Co2Pt2Ni3Al7 (P4/mmm)
functional: HSE06
cell volume per atom: 12.3 Å^3/atom

NiCu2In3 (P3m1), with the lattice vectors of NiAg2In3
functional: PBEsol
⟨dNN⟩: 2.662 Å
avg. NN distance at the Cu site (12 neighbors): 2.935 Å

2H-tantalum(IV) sulfide
functional: r2SCAN+D3(BJ)
cell volume per atom: 19.6 Å^3/atom
experimental value: volume 19.18 Å³/atom (diffraction)

YbPt5 (P6/mmm), +0.8% strain applied along the [0001] axis
functional: r2SCAN
remark: 4f levels left out
calculated energy gap: 0.00 eV

HfZrO2Se2 (Pmm2), 5 GPa
functional: vdW-DF-cx
cell volume per atom: 18.9 Å^3/atom

Ca2Sr2SiGe (P-4m2)
functional: PBEsol+D3
calculated energy gap: 0.29 eV

YGe3 (I4/mmm), with the lattice vectors of YSi3
functional: r2SCAN
⟨dNN⟩: 2.683 Å
avg. NN distance at the Ge site (5 neighbors): 2.628 Å

Mn2HgGa (P4/mmm), with the lattice vectors of Mn2ZnGa
functional: r2SCAN
density of states within about 0.2 eV of the Fermi energy: 0.499 states/eV per atom
mean magnitude of the group velocity on the Fermi surface: 4.488 10⁵ m/s
spin polarization near EF: -30.30 %
largest atomic spin magnetic moment: 3.079 μB

LaAlGa2O6 (R-3)
functional: MACE-MPA-0 (machine-learned potential)
formation energy: -2.68 eV per atom

SrNiSO6 (P312)
functional: r2SCAN
harmonic mean of the directional hole effective masses: 2.553 mₑ
Hill shear modulus: 66.80 GPa
polycrystalline Young's modulus (Hill): 171.4 GPa
C11: 284.9 GPa
C12: 104.9 GPa

VIn3O6 (R3), FM state
functional: mBEEF
magnetic moment per atom: 0.20 μB/atom

W3MoSe4Te4 (Cm), ε = +2% along [100], all other strain components zero
functional: r2SCAN+D3(BJ)
remark: doubtful
harmonic mean of the directional hole effective masses: 1.241 mₑ

Zr4Ni5Au3Sn4 (P-43m)
functional: PET-OMat-S (machine-learned potential)
cell volume per atom: 17.4 Å^3/atom

La2Ni3MnSn4 (P-4m2)
functional: r2SCAN
remark: not the ground state
magnetic moment per atom: 0.40 μB/atom

C24H20Si (P-421c), under biaxial strain of +1% in the (110) plane, other dimensions fixed
functional: HSE06+D3
⟨dNN⟩: 1.129 Å
shortest H–neighbor distance in the first coordination shell: 1.082 Å
maximum first-shell bond length around hydrogen: 1.085 Å

WFe2Pt (I-4m2)
functional: EAM (force field)
C11: 135.8 GPa
C12: 241.3 GPa
C13: 203.8 GPa
C33: 301.2 GPa
C44: 89.08 GPa

CaPt2Au4 (I4/mmm)
functional: r2SCAN+SOC
calculated energy gap: 0.00 eV

Co3RuAg6Cu6 (Pm)
functional: r2SCAN
calculated energy gap: 0.00 eV

K2SrPbSi2O7 (P3)
functional: MN12-SX
strong-absorption edge at α = 10 × 10⁴ cm⁻¹: 4.898 eV
reflectance (589 nm): 7.490 %
589 nm refractive index: 1.754
imaginary part of the refractive index at 589 nm: 0.000
193 nm refractive index: 1.926
imaginary part of the refractive index at 193 nm: 0.559

UPt (Cmcm), (001) plane strained biaxially by +2.4%
functional: LDA
remark: doubtful: a label or description may not fit the structure that was computed
largest atomic spin magnetic moment: 0.479 μB

ScTaPt4Ga2 (P-6m2)
functional: HSE06
density of states within about 0.2 eV of the Fermi energy: 0.348 states/eV per atom

ZrNbPt2Pd4 (P4/mmm)
functional: SevenNet-0 (machine-learned potential)
C44: 63.31 GPa
isotropic Poisson ratio (VRH): 0.369
polycrystalline longitudinal sound velocity: 4.678 km/s
isotropic aggregate VS: 2.128 km/s
Debye temperature from elastic wave velocities: 282.2 K

TiMnCo4Pb2 (P4/nmm)
functional: AM05
remark: doubtful: it includes the strain energy of another functional's geometry
formation energy: 0.10 eV per atom

C4H5BrN2O (P-1), 4 GPa
functional: LDA
cell volume per atom: 8.6 Å^3/atom
experimental value: C4H5BrN2O (P-1) at ambient pressure: volume 11.53 Å³/atom (293 K, diffraction)

orthorhombic potassium aluminate, (001) plane strained biaxially by +1.6%
functional: PBEsol
calculated minimum vertical band gap: 4.010 eV

WRu4NiAl2 (R-3m)
functional: SOGGA
density of states within about 0.2 eV of the Fermi energy: 0.708 states/eV per atom

Cd3LaZr2 (P4/mmm)
functional: SevenNet-l3i5 (machine-learned potential)
remark: doubtful: it relaxed to a cell whose proportions differ from the given one's by over 8%
lowest Γ-point phonon frequency excluding acoustic modes (imaginary reported as negative): 50.21 cm-1

Sr2YBiO2Te3 (Cm), +2.4% biaxial strain in the (001) plane
functional: HSE06
lattice parameter along the a axis: 14.67 Å
unit cell dimension b: 4.383 Å
unit cell dimension c: 9.582 Å
crystal density: 5.644 g/cc
⟨dNN⟩: 2.500 Å
shortest Y–neighbor distance in the first coordination shell: 2.035 Å

CrNi6Al (P4/mmm)
functional: AM05
calculated energy gap: 0.00 eV

Sn3Mg2Se2Te3 (Immm), (001) plane strained biaxially by -0.75%
functional: OFR2
calculated energy gap: 0.34 eV

FePt3Mg2 (P4/mmm)
functional: r2SCAN
density of states within about 0.2 eV of the Fermi energy: 0.518 states/eV per atom
spin polarization near EF: -45.96 %
largest atomic spin magnetic moment: 3.464 μB

Tl2Ni3Se4 (Fmmm), applied [010]–[100] shear of +1.2%
functional: PBEsol
remark: doubtful: it relaxed to a cell whose proportions differ from the given one's by over 8%
strain-induced change in total energy: 0.148 meV atom⁻¹
σ_shear: 0.193 GPa